Calculated properties

Cu2YLaSi2 (space group P-3m1) by vdW-DF2 -> mean atomic volume 21.4 A^3/atom
Pd2Mg3Ca2 (space group C2/m), (001)-plane biaxial strain: +2% by PET-OMat-S (machine-learned potential) -> mean atomic volume 23.7 A^3/atom
BeCd4Se2Te3 (space group Imm2) by r²SCAN -> mean atomic volume 30.0 A^3/atom
BeMgGe2P4 (space group I-4), (001)-plane biaxial strain: -2.4% by rSCAN -> mean atomic volume 19.1 A^3/atom
NaO3At (space group R3c) by PET-MAD-S 1.6 (machine-learned potential) -> mean atomic volume 15.5 A^3/atom
AlIn3N3As (space group Cm) by HSE06 -> mean atomic volume 16.6 A^3/atom
AlInP2 (space group P3m1), (0001)-plane biaxial strain: +1.5% by r²SCAN -> mean atomic volume 23.5 A^3/atom
Zn2MgSrGe2 (space group P-3m1) by r²SCAN -> mean atomic volume 20.8 A^3/atom
C38-type manganese aluminum germanide, (110)-plane biaxial strain: -1% by r²SCAN -> mean atomic volume 14.6 A^3/atom [experimental value: unstrained MnAlGe (P4/nmm): volume = 15.15 Å³/atom (diffraction)]
r-boron nitride (space group R3m) by LDA -> mean atomic volume 8.6 A^3/atom [experimental value: BN (F-43m): volume = 5.91 Å³/atom (diffraction)]
AlGa2As2P (space group Cm) by PBEsol -> mean atomic volume 21.8 A^3/atom
Cd4SSe3 (space group Pmn21) by vdW-DF-C09 -> mean atomic volume 27.6 A^3/atom